{"compound": "monoclinic Cs2HgCl4", "space_group": "P21, No. 4", "system": "-1.6% biaxial strain in the (010) plane", "method": "PET-OMat-S (machine-learned potential)", "V/N [Å^3/atom]": 40.5, "experiment": "unstrained Cs2HgCl4 (Pnma): volume = 35.38 Å³/atom (diffraction)"}